Computed values

At the MACE-MPA-0 (machine-learned potential) level, TiMnAg6 (P4/mmm) shows a ΔH_f of 0.18 eV/atom.

At the r2SCAN+D3(BJ) level, As2STe2 (P2/m) shows a volume of 25.5 Å^3/atom.

According to OFR2, CrVZrN₃ (No. 156) (remark: doubtful) has a magnetic moment per atom of 0.22 μ_B/atom.

According to optB88-vdW, AgCo₃Al₄ (No. 123) has a volume of 13.0 Å^3/atom.

At the r2SCAN+rVV10 level, URuB₄ (No. 65) shows a volume of 10.0 Å^3/atom.

According to SOGGA11, keatite (SiO₂) has an electron band mass of 0.57 mₑ. When SiO2 (amorphous) is measured, the electron mass is 0.5 m_e (film, tunnelling effective mass, thermally grown thin oxide, Fowler-Nordheim tunnelling).

At the GAM level, Bi₂CN₂O₂ (No. 194) shows a ΔH_f of -0.47 eV/atom.

According to r2SCAN, VMnFeGa (No. 216) (remark: doubtful) has a second-order elastic constant C12 of 118.0 GPa, a second-order elastic constant C44 of 106.5 GPa, a max. atomic spin moment m_s of 3.507 μB, an orbital moment m_orb of the most strongly magnetic element of 0.016 μB, a ν_VRH of 0.357 and a polycrystalline P-wave velocity of 4.883 km s⁻¹.

At the r2SCAN level, V3CrC4 (P4/mmm) shows a length of lattice vector a of 2.915 Å, a lattice constant c of 8.241 Å, a density of 5.997 g/cm3 and a mean distance to the closest neighbouring atom of 2.046 Å.

At the PBEsol level, BaCrS₂ (No. 129) (+1.5% biaxial strain parallel to (001)) shows a magnetic moment per atom of 0.99 μ_B/atom.

According to r2SCAN, CsHBr₂ (No. 140) (sheared by +1.5% between the [110] and [001] axes) has an electron band mass of 0.38 mₑ.

According to HISS, 2H-MoTe2 (P63/mmc) has a calculated minimum direct energy gap of 1.420 eV. In experiments on it, the smallest direct gap is 1.06 eV (roughly, as the A exciton's energy, at an unstated temperature, by spectroscopic ellipsometry, on exfoliated multilayer flakes).

According to PBEsol, Hf₄TiW (No. 38) has a volume of 19.7 Å^3/atom.

According to PBEsol, PdCoAuIn (Pmmm) has a B_0 of 164 GPa.

At the optB88-vdW level, ZrCuGa (P63/mmc) shows a volume of 16.7 Å^3/atom.

According to PBEsol, TaV2C2 (Immm) has a ΔH_f of -0.62 eV/atom.